Calculated properties

Calculations on In3SbS3 (Cm) with HSE06 hybrid DFT yield a calculated direct gap Eg,dir of 0.751 eV.
With r2SCAN meta-GGA, we obtain for BeSiAs2 (I-42d) (at the lattice parameters of BeSiP2) a calculated direct gap Eg,dir of 1.003 eV.
With r2SCAN+D3(BJ)-ATM, we obtain for KYO2 (P63/mmc) (remark: without LO-TO splitting) a highest phonon wavenumber at q = 0 (without LO–TO splitting) of 524 cm⁻¹.
Calculations on TaV2MoO6 (R3) (at 2.5 GPa) with r2SCAN meta-GGA (remark: doubtful) yield a calculated band-gap energy of 0.8 eV.
Calculations on LiRh2Al (Fm-3m) with DFT (PBEsol) yield a formation enthalpy of -0.6 eV/atom.
With DFT-LDA, we obtain for Ag3CuAl4 (P4/mmm) a calculated band-gap energy of 0.0 eV.
Calculations on TaAu4 (I4/m) with WC yield a density of states within about 0.4 eV of the Fermi energy of 0.660 states/eV per atom.
Calculations on Cd3AsBr2Cl (Pm) (at the lattice parameters of Cd3SbBr2Cl) with PET-OMAD-S (machine-learned potential) (remark: without LO-TO splitting) yield a highest phonon wavenumber at q = 0 (without LO–TO splitting) of 242 cm⁻¹.
As measured, unstrained BeS (F-43m) has a band gap of 5.5 eV. With N12, we obtain for BeS (P-3m1) (-3% biaxial strain in the (0001) plane, other dimensions held) a calculated band-gap energy of 3.7 eV.
With DFT-LDA, we obtain for B2PN (R3m) an elastic tensor component C44 of 183.9 GPa, an isotropic Poisson ratio (VRH) of 0.176, a HV (empirical estimate) of 29.14 GPa, a longitudinal sound velocity vl (polycrystalline) of 12.30 km/s, a shear sound speed (polycrystalline) of 7.714 km/s and a θD from the mean sound velocity of 1238 K.
Calculations on NaMgHgSb (F-43m) with r2SCAN meta-GGA yield a direction-averaged hole mass mh (harmonic mean) of 0.141 mₑ.
Calculations on MgGaAlO4 (R3m) with vdW-DF-cx yield a cell volume per atom of 10 Å3/atom.
Calculations on RuRh5 (P2/m) with vdW-DF2 yield a cell volume per atom of 15 Å3/atom.
Calculations on Ca2CdNi2 (Immm) with DFT (PBEsol) yield a softest optical mode frequency at q = 0 (negative if unstable) of 100.7 cm⁻¹.
With r2SCAN+SOC, we obtain for BaPdCuGa (R3m) (-3% biaxial strain in the (0001) plane) a cell volume per atom of 22 Å3/atom.
With DFT (PBEsol), we obtain for AgCuAl4 (P4/mcc) a calculated band-gap energy of 0.0 eV.
Calculations on BiTeF (P3m1) with HSE06+D3 yield a cell volume per atom of 26 Å3/atom.
Calculations on CaMgTe2 (R-3m) with DFT-LDA yield a formation enthalpy of -1.3 eV/atom.
Calculations on B6AlP5As2 (R3m) with DFT (PBEsol) yield a cell volume per atom of 13 Å3/atom.
With DFT (PBEsol), we obtain for LaLuV2O8 (I-4m2) (biaxially strained by +0.5% in the (001) plane) a softest optical mode frequency at q = 0 (negative if unstable) of 81.68 cm⁻¹, a direction-averaged optical dielectric constant of 4.360, a directionally averaged long-wavelength refractive index of 2.088 and a refractive index difference ne − no of 0.213.
With rVV10, we obtain for Mg2ZnI6 (C2/m) (at the lattice parameters of Mg2CdI6) (remark: without LO-TO splitting) a highest phonon wavenumber at q = 0 (without LO–TO splitting) of 227 cm⁻¹.
With PET-OMat-S (machine-learned potential), we obtain for TiPdP (P-62m) an elastic tensor component C44 of 84.82 GPa, an isotropic Poisson ratio (VRH) of 0.334, a longitudinal sound velocity vl (polycrystalline) of 5.790 km/s, a shear sound speed (polycrystalline) of 2.893 km/s and a θD from the mean sound velocity of 395.8 K.
Calculations on LaCuSb (P63/mmc) with PET-OMat-S (machine-learned potential) yield a G_VRH of 42.82 GPa, an aggregate Young's modulus Y (VRH) of 107.3 GPa, an elastic tensor component C11 of 139.6 GPa, an elastic tensor component C12 of 52.40 GPa, an elastic tensor component C13 of 48.52 GPa and an elastic tensor component C33 of 89.77 GPa.
With Stillinger-Weber (force field), we obtain for Hg3ZnS2Te2 (Pmm2) (-2.4% biaxial strain in the (001) plane) an E_strained − E_unstrained of 5.713 meV per atom and a direction-averaged in-plane stress σip (positive for tension) of -1.422 GPa.
Calculations on Al4PAs2Sb (I-42m) with GFN1-xTB (tight binding) yield a softest optical mode frequency at q = 0 (negative if unstable) of 43.80 cm⁻¹.
Calculations on Zn6Te5O (Pm) with SevenNet-0 (machine-learned potential) yield a softest optical mode frequency at q = 0 (negative if unstable) of -149.3 cm⁻¹.
With HSE06 hybrid DFT, we obtain for Mg3Y (Pm-3m) a cell volume per atom of 26 Å3/atom.
Calculations on Ga3AlPAs3 (Pmm2) with HSE06 hybrid DFT yield a calculated band-gap energy of 1.8 eV.
With DFT (PBEsol), we obtain for ThCr2Si2-type GdIr2Si2 (under biaxial strain of +2% in the (001) plane, other dimensions fixed) a mean NN distance of 2.567 Å, a distance from silicon to the closest atom in its first coordination shell of 2.417 Å and a longest center-to-vertex distance in the Si coordination polyhedron of 2.460 Å.
With r2SCAN+D3(BJ), we obtain for HfZr2S2Se4 (P3m1) (biaxially strained by +0.75% in the (0001) plane) a cell volume per atom of 25 Å3/atom.
As measured, Co4N (Pm-3m) has an ordered moment of 1.48 μB (film, for Co, 300 K, XMCD). With AM05, we obtain for Co4N (Pm-3m) (biaxially strained by -3% in the (111) plane) a density of states within about 0.2 eV of the Fermi energy of 1.337 states/eV per atom, a spin polarisation in the vicinity of the Fermi level of -70.11 %, a highest spin magnetic moment among all atomic sites of 1.878 Bohr magnetons, an E_strained − E_unstrained of 21.77 meV per atom and a direction-averaged in-plane stress σip (positive for tension) of -11.91 GPa.
With r2SCAN meta-GGA, we obtain for TaNiCo3Cu (R3m) a total magnetic moment per atom of 0.7 μB/atom.